InGa (Pm-3m) / r²SCAN / D(E) averaged from about 0.2 eV below to about 0.2 eV above E$_F$ 0.398 states/eV per atom / mean magnitude of the group velocity on the Fermi surface 14.97 10⁵ m/s
monoclinic Ni$_3$PtGeSi$_3$ (Pm), ε$_{biax}$ = -0.8% in the (001) plane / r²SCAN / D(E) averaged from about 0.2 eV below to about 0.2 eV above E$_F$ 0.320 states/eV per atom
D022 NbPd3 (I4/mmm), on the lattice of NbAl3 / LDA / D(E) averaged from about 0.2 eV below to about 0.2 eV above E$_F$ 0.528 states/eV per atom / mean magnitude of the group velocity on the Fermi surface 4.558 10⁵ m/s
tetragonal CuZrSiAs (P4/nmm) / SCAN / D(E) averaged from about 0.2 eV below to about 0.2 eV above E$_F$ 0.163 states/eV per atom
cubic Li-Cd compound Li$_3$Cd (Fm-3m) / revPBE+D3(BJ) / D(E) averaged from about 0.2 eV below to about 0.2 eV above E$_F$ 0.418 states/eV per atom / mean magnitude of the group velocity on the Fermi surface 8.088 10⁵ m/s / G$_{VRH}$ 11.00 GPa / E$_{VRH}$ 29.19 GPa / C11 31.93 GPa / C12 26.02 GPa
orthorhombic Lu-Y-Zr-Ta compound LuYZrTa (Pmm2), ε$_{biax}$ = -0.75% in the (001) plane / revTPSS / D(E) averaged from about 0.2 eV below to about 0.2 eV above E$_F$ 1.086 states/eV per atom / mean magnitude of the group velocity on the Fermi surface 2.416 10⁵ m/s
La2NiSiS6 (P4/mmm) / LDA / D(E) averaged from about 0.2 eV below to about 0.2 eV above E$_F$ 0.325 states/eV per atom
monoclinic Co-Au-Ag compound CoAu$_2$Ag (C2/m), ε_[100] = +0.8%, uniaxial / revPBE / D(E) averaged from about 0.2 eV below to about 0.2 eV above E$_F$ 0.930 states/eV per atom / mean magnitude of the group velocity on the Fermi surface 2.924 10⁵ m/s / DOS spin polarization near E$_F$ -70.20 % / largest single-site spin moment (m$_{max}$) 1.806 Bohr magnetons
rhombohedral In$_2$SbCl (R-3m), under an applied pressure of 2 GPa / GGA-PBEsol / D(E) averaged from about 0.2 eV below to about 0.2 eV above E$_F$ 0.535 states/eV per atom
B2 RuAl (Pm-3m), -1.2% uniaxial strain along [110] / WC+SOC / D(E) averaged from about 0.2 eV below to about 0.2 eV above E$_F$ 0.788 states/eV per atom / mean magnitude of the group velocity on the Fermi surface 5.470 10⁵ m/s
hexagonal tantalum carbide TaC (P-6m2), in the unit cell of TaN / GGA-PBE / D(E) averaged from about 0.2 eV below to about 0.2 eV above E$_F$ 0.717 states/eV per atom / mean magnitude of the group velocity on the Fermi surface 4.163 10⁵ m/s
orthorhombic Pd-Au-Sn compound PdAuSn$_8$ (C222) / rSCAN / D(E) averaged from about 0.2 eV below to about 0.2 eV above E$_F$ 0.364 states/eV per atom
tetragonal barium strontium ruthenium oxide BaSrRuO$_4$ (I4mm), ε$_{biax}$ = -1.5% in the (001) plane / LAK / D(E) averaged from about 0.2 eV below to about 0.2 eV above E$_F$ 0.473 states/eV per atom
tetragonal Co-Ni-Pd-Zn compound Co$_3$Ni$_3$PdZn (P4mm) / LDA / D(E) averaged from about 0.2 eV below to about 0.2 eV above E$_F$ 1.209 states/eV per atom / DOS spin polarization near E$_F$ -71.42 % / largest single-site spin moment (m$_{max}$) 1.679 Bohr magnetons
BSb, 2D sheet / GGA-PBEsol (remark: doubtful) / D(E) averaged from about 0.2 eV below to about 0.2 eV above E$_F$ 0.419 states/eV per atom
monoclinic Ge$_3$C$_2$ (Cm), ε$_{biax}$ = +1.5% in the (001) plane, all other strains zero / GFN1-xTB (tight binding) (remark: doubtful: it relaxed to a cell whose proportions differ from the given one's by over 8%) / D(E) averaged from about 0.2 eV below to about 0.2 eV above E$_F$ 0.163 states/eV per atom / E$_{strained}$ − E$_{unstrained}$ 4.173 meV per atom / average of the two in-plane principal stresses (tension taken as positive) 2.819 GPa
B1 HfN, ε$_{biax}$ = +3% in the (001) plane / GGA-PBE / D(E) averaged from about 0.2 eV below to about 0.2 eV above E$_F$ 0.323 states/eV per atom / mean magnitude of the group velocity on the Fermi surface 10.22 10⁵ m/s / E$_{strained}$ − E$_{unstrained}$ 36.92 meV per atom / average of the two in-plane principal stresses (tension taken as positive) 15.75 GPa
orthorhombic Nb-Mo-Cu-Al compound Nb$_3$Mo$_3$CuAl (Pmm2) / LDA / D(E) averaged from about 0.2 eV below to about 0.2 eV above E$_F$ 1.054 states/eV per atom
monoclinic SnSi$_4$CGe$_4$ (Cm), ε$_{biax}$ = +1.6% in the (001) plane, all other strains zero / GGA-PBEsol / D(E) averaged from about 0.2 eV below to about 0.2 eV above E$_F$ 0.082 states/eV per atom / E$_{strained}$ − E$_{unstrained}$ 5.973 meV per atom / average of the two in-plane principal stresses (tension taken as positive) 3.018 GPa
FeSi (C2/m) / revPBE / D(E) averaged from about 0.2 eV below to about 0.2 eV above E$_F$ 0.621 states/eV per atom / DOS spin polarization near E$_F$ -24.58 % / largest single-site spin moment (m$_{max}$) 1.518 Bohr magnetons
NbTi3Si2Ge2 (Pmm2), -0.8% biaxial strain in the (001) plane / GGA-PBEsol / D(E) averaged from about 0.2 eV below to about 0.2 eV above E$_F$ 0.532 states/eV per atom / E$_{strained}$ − E$_{unstrained}$ 2.041 meV per atom / average of the two in-plane principal stresses (tension taken as positive) -2.328 GPa
tetragonal cesium copper fluoride Cs$_2$CuF$_4$ (I4/mmm) / optB88-vdW / D(E) averaged from about 0.2 eV below to about 0.2 eV above E$_F$ 0.551 states/eV per atom / largest single-site spin moment (m$_{max}$) 0.000 Bohr magnetons
trigonal chromium sulfide CrS$_2$ (P-3m1) / rVV10 / D(E) averaged from about 0.2 eV below to about 0.2 eV above E$_F$ 0.670 states/eV per atom / mean magnitude of the group velocity on the Fermi surface 2.706 10⁵ m/s / DOS spin polarization near E$_F$ 83.97 % / largest single-site spin moment (m$_{max}$) 2.199 Bohr magnetons
fluorite-type SnO$_2$ / GGA-PBE / D(E) averaged from about 0.2 eV below to about 0.2 eV above E$_F$ 0.028 states/eV per atom
alpha-MnS / GGA-PBE (remark: not the ground state) / D(E) averaged from about 0.2 eV below to about 0.2 eV above E$_F$ 0.503 states/eV per atom / mean magnitude of the group velocity on the Fermi surface 5.462 10⁵ m/s / DOS spin polarization near E$_F$ -1.11 % / largest single-site spin moment (m$_{max}$) 4.041 Bohr magnetons [expt.: ordered moment = 4.54 μB (powder, for Mn, 4.2 K, neutron diffraction)]
tetragonal Ag-In-Sn compound Ag$_6$InSn (P4/mmm), ε_[001] = +1%, uniaxial / LDA / D(E) averaged from about 0.2 eV below to about 0.2 eV above E$_F$ 0.304 states/eV per atom
B11 AgZr / LDA / D(E) averaged from about 0.2 eV below to about 0.2 eV above E$_F$ 0.543 states/eV per atom / mean magnitude of the group velocity on the Fermi surface 5.154 10⁵ m/s / G$_{VRH}$ 58.31 GPa / E$_{VRH}$ 153.1 GPa / C11 181.2 GPa / C12 116.4 GPa
tetragonal Zr$_2$CN (P4/mmm) / GGA-PBEsol / D(E) averaged from about 0.2 eV below to about 0.2 eV above E$_F$ 0.255 states/eV per atom / mean magnitude of the group velocity on the Fermi surface 7.888 10⁵ m/s
Ir, under an applied pressure of 3 GPa / GGA-PBEsol / D(E) averaged from about 0.2 eV below to about 0.2 eV above E$_F$ 0.949 states/eV per atom / mean magnitude of the group velocity on the Fermi surface 7.659 10⁵ m/s / polarization-averaged intraband plasma energy 10.48 eV / directionally averaged resistivity–mean free path product 3.732 10⁻¹⁶ Ω m² [expt.: Ir (Fm-3m): product of resistivity and mean free path = 3.8 10⁻¹⁶ Ω m² (film, 295 K, by Fuchs' model, Fuchs-Sondheimer fit of resistivity against thickness)]
Hf3CN2 (Immm) / WC / D(E) averaged from about 0.2 eV below to about 0.2 eV above E$_F$ 0.255 states/eV per atom
Zr2N (P42/mnm), +2.4% uniaxial strain along [001] / optB88-vdW / D(E) averaged from about 0.2 eV below to about 0.2 eV above E$_F$ 0.540 states/eV per atom
tetragonal Ru-Ag compound RuAg (P4/mmm) / GGA-PBE / D(E) averaged from about 0.2 eV below to about 0.2 eV above E$_F$ 1.348 states/eV per atom / mean magnitude of the group velocity on the Fermi surface 3.755 10⁵ m/s / DOS spin polarization near E$_F$ 5.52 %